{"compound": "Ag6As2O13V2", "space_group": "C2/c, monoclinic", "method": "r2SCAN", "electrons per atom (filled shells, Ag 4d)": 9.9, "band centre from the valence band top (filled shells, Ag 4d) [eV]": -1.80, "electrons per atom (filled shells, V 3d)": 2.9, "band centre from the valence band top (filled shells, V 3d) [eV]": -4.22, "electrons per atom (filled shells, As 4s)": 0.5, "band centre from the valence band top (filled shells, As 4s) [eV]": -9.64}
{"compound": "Am2PbS8Si2", "space_group": "Cc, monoclinic", "method": "r2SCAN", "mean Bader charge (Pb) [e]": 1.18, "mean Bader charge (Am) [e]": 1.85, "mean Bader charge (Si) [e]": 2.71, "mean Bader charge (S) [e]": -1.29}
{"compound": "AsMg2O7P", "space_group": "Cm, monoclinic", "method": "r2SCAN", "field gradient Vzz (Mg) [×10²¹ V/m²]": 1.47, "field gradient's asymmetry (Mg)": 0.97, "quadrupole coupling size (Mg) [MHz]": 7.09, "highest NQR line (Mg) [MHz]": 1.89, "field gradient Vzz (As) [×10²¹ V/m²]": 19.3, "field gradient's asymmetry (As)": 0.05}
{"compound": "C8H12NNaO10", "space_group": "P-1, triclinic", "method": "r²SCAN+rVV10", "electrons per atom (filled shells, C 2p)": 2.5, "band centre from the valence band top (filled shells, C 2p) [eV]": -4.57, "electrons per atom (filled shells, O 2p)": 4.8, "band centre from the valence band top (filled shells, O 2p) [eV]": -3.04, "electrons per atom (filled shells, N 2p)": 1.8, "band centre from the valence band top (filled shells, N 2p) [eV]": -7.57}
{"compound": "HfP4YZr2", "space_group": "P2/m, monoclinic", "method": "r2SCAN", "electrons per atom (filled shells, Y 4d)": 2.2, "electrons per atom (filled shells, Hf 5d)": 3.0, "electrons per atom (filled shells, Zr 4d)": 3.0, "band centre from the Fermi level (filled shells, Zr 4d) [eV]": -3.48, "electrons per atom (filled shells, P 3p)": 3.8, "band centre from the Fermi level (filled shells, P 3p) [eV]": -3.94}
{"compound": "Hg3(SO4)2(OH)2·H2O", "space_group": "C2/c", "method": "r²SCAN+rVV10", "volume [Å³ per atom]": 11, "measured": "volume = 11.41 Å³/atom (diffraction)"}
{"compound": "Au3BiCa", "space_group": "Cmcm, orthorhombic", "method": "r2SCAN", "colour CIELAB (L*)": 82, "colour CIELAB (a*)": 0.00, "colour CIELAB (b*)": 3, "colour CIELAB (C*)": 3}
{"compound": "Li3VO4", "space_group": "Pmn21", "method": "r2SCAN", "hole mass (along c) [m_e]": 4.4, "hole mass (along a) [m_e]": 5.5, "hole mass (along b) [m_e]": 5.7}
{"compound": "Li3NpRh2Se6", "space_group": "C2/m, monoclinic", "method": "r2SCAN", "energy above hull [meV/atom]": 41, "cohesive energy [eV/atom]": 4.05, "density [g/cm³]": 6.57, "formation energy with spin-orbit coupling [eV/atom]": -1.110}
{"compound": "HfSb2Sc", "space_group": "R-3m, rhombohedral", "method": "r2SCAN", "electrons per atom (filled shells, Sc 3d)": 1.9, "band centre from the Fermi level (filled shells, Sc 3d) [eV]": -2.68, "electrons per atom (filled shells, Hf 5d)": 3.0, "band centre from the Fermi level (filled shells, Hf 5d) [eV]": -3.11, "electrons per atom (filled shells, Sb 5s)": 1.5, "band centre from the Fermi level (filled shells, Sb 5s) [eV]": -10.22}
{"compound": "C6H8FeKN3O10", "space_group": "P2/c, monoclinic", "method": "r²SCAN+U+rVV10", "energy of formation [eV per atom]": -1.0}
{"compound": "AsMgRu", "space_group": "P-62m, hexagonal", "method": "r2SCAN", "mean interband ε2 from 800 to 2500 nm": 25}
{"compound": "YNiGa3Ge", "space_group": "I4mm", "method": "r2SCAN", "plasma frequency [eV]": 4.46, "rms Fermi velocity [×10⁵ m/s]": 6.15, "resistivity times mean free path [×10⁻¹⁶ Ω m²]": 16.2, "lowest plasma frequency [eV]": 2.87, "highest plasma frequency [eV]": 5.07, "resistivity times mean free path along best axis [×10⁻¹⁶ Ω m²]": 12.8}
{"compound": "Cl2NdO2Pr", "space_group": "P4mm, tetragonal", "method": "r2SCAN", "field gradient Vzz (O) [×10²¹ V/m²]": -0.194, "field gradient's asymmetry (O)": 0.29, "quadrupole coupling size (O) [MHz]": 0.120, "highest NQR line (O) [MHz]": 0.035}
{"compound": "B12CaMg", "space_group": "P4/mmm, tetragonal", "method": "r2SCAN", "mean Bader basin volume (Ca) [Å³]": 13.1, "mean Bader basin volume (Mg) [Å³]": 6.9, "mean Bader basin volume (B) [Å³]": 10.0}
{"compound": "CeLaSe4Tl2", "space_group": "P2/m, monoclinic", "method": "r²SCAN+rVV10", "distance to the next valence band of its spin [eV]": 0.60, "distance to the valence top of the other spin [eV]": 0.59}